alpha-PbO [P4/nmm], sheet, layer count 3; DFT (LDA); ionisation energy 4.35 eV
Ta2O5 [Cmmm], (010) surface, 6.6 Å film; PBE+rVV10L (remark: doubtful: it includes the strain energy of another functional's geometry); surface energy σ 0.81 J/m2
Si3C [R3m], (11-20) surface, 6.6 Å film; DFT (r2SCAN); average DOS within approximately ±0.2 eV of the Fermi level 0.198 states/eV per atom
Ta [Im3̄m]; DFT (PBE); length of lattice vector a 3.319 Å; density 16.43 g/cm^3; avg. NN distance r_NN 2.875 Å; avg. distance from Ta to its 8 NNs 2.875 Å; vs experiment: a = 3.296 Å (bcc), density 16600 kg/m³ (at STP)
B1 SrO, point defect Ag_Sr, Ag doping level: 6.25%; WC (remark: doubtful); calculated widest gap in the density of states around E_F 2.736 eV; vs experiment: undoped SrO (Fm-3m): band gap 5.7 eV
MoWSe₃Te [P3m1], point defect As_Se (site 4 of 6), 1 out of 18; PBE+D3(BJ); substitution energy 1.41 eV
HfZrSnSeS₅, sheet; PET-OMat-S (machine-learned potential); mixing energy relative to isostructural HfZrSnSe₆ and HfZrSnS₆ sheets 10.47 meV per atom
HfSSe [P3m1], sheet, 1 layer; PBE0@PBE; electron affinity (EA) 4.31 eV
tungsten sulfide WS₂ [P6₃/mmc], neutral point defect Liᵢ, 24-atom supercell; GFN1-xTB (tight binding); calculated widest gap in the density of states around E_F 1.244 eV; calculated E_LUMO − E_HOMO 0.000 eV; vs experiment: WS2 (layered van der Waals crystal, P63/mmc): band gap 1.4 eV (300 K, ionic liquid-gated ambipolar transistor transfer curves)
HfNbO4 [P-4m2]; DFT (PBEsol); V/N 10.5 Å³/atom
(110) chalcopyrite LiInTe₂ surface, film 6.9 angstroms in thickness; HSE06@PBE; calculated smallest valence-to-conduction band gap at the same k-point 2.384 eV; vs experiment: bulk LiInTe2 (tetragonal, I-42d): band gap 1.5 eV (direct)
diamond cubic Si; DFT (LDA); V/N 19.6 Å³/atom; vs experiment: volume 20.02 Å³/atom (298 K, diffraction)
(001) gamma-SnF₂ surface, film 6.2 angstroms in thickness; PET-OMAD-S (machine-learned potential); surface energy σ 0.38 J/m2
(110) GaSb-I surface, film 8.6 angstroms in thickness; DFT (PBEsol); electron affinity (EA) 4.04 eV; vs experiment: electron affinity 4.06 eV (single crystal, (110) face, photoelectric threshold minus gap)
sodium lithium calcium nitride NaLiCa₆N₂ [P6̄m2]; PET-OMAD-S (machine-learned potential); modulus of rigidity (Hill average) 7.17 GPa; Young's modulus (Voigt–Reuss–Hill average) 19.45 GPa; stiffness matrix element C11 35.32 GPa; stiffness matrix element C12 14.32 GPa; stiffness matrix element C13 3.75 GPa; stiffness matrix element C33 100.3 GPa
Sn₃GeS₄Se₄, sheet; HSEsol (remark: doubtful); electron affinity (EA) 5.51 eV
Hg₂Zn₃S₄Se [Cm], neutral point defect Se_S (next to 1 Hg and 3 Zn), 30-atom cell, chemical potentials of the pure elements; DFT (PBEsol); energy of formation 0.14 eV
β-Si3N4 [P63/m], C substituting for N (site 2 of 2), 1 in 16; DFT (PBEsol); calculated widest gap in the density of states around E_F 2.512 eV; calculated E_LUMO − E_HOMO 0.219 eV; vs experiment: undoped Si3N4 (amorphous): band gap 5.0 eV (stoichiometric)
Li2CrO4 [Cmcm]; DFT (r2SCAN); length of lattice vector a 5.677 Å; length of lattice vector b 8.431 Å; c 6.233 Å
Ga4TeSe3 [P3m1], P substituting for Se (site 2 of 3), 1 in 12; RPBE+D3 (remark: doubtful: the moment doesn't fit the electron count, so bands are partly filled on this k-mesh); net μ_spin per cell 0.684 Bohr magnetons; largest local magnetic moment (spin contribution) 0.042 Bohr magnetons
SrAg₄AsSb [R3m], point defect Ge_As, 1 out of 4; DFT (PBEsol); length of lattice vector a 4.596 Å; c 24.52 Å; ⟨d⟩ from the doped site to its 4 NNs 2.675 Å; per-atom volume change ΔV/V_0 0.233 %
MoSeTe [P6̄m2], point defect Nb_Mo (next to 6 Se), 1 out of 8; DFT (LDA) (remark: doubtful); net μ_spin per cell 0.000 Bohr magnetons; largest local magnetic moment (spin contribution) 0.000 Bohr magnetons
intermetallic AlCu [R3̄m]; revPBE; average DOS within approximately ±0.2 eV of the Fermi level 0.304 states/eV per atom; average Fermi velocity 9.716 10⁵ m/s
hafnium titanium oxide HfTiO₄ [Pmc2₁], point defect Nb_Hf, 1 out of 4; DFT (r2SCAN) (remark: doubtful: the moment doesn't fit the electron count, so bands are partly filled on this k-mesh); calculated widest gap in the density of states around E_F 3.161 eV; calculated E_LUMO − E_HOMO 0.000 eV; vs experiment: HfTiO4 (orthorhombic, Pbcn): optical gap 3.42 eV (nanostructure, nanocrystalline sputtered film, allowed indirect transition, optical transmission)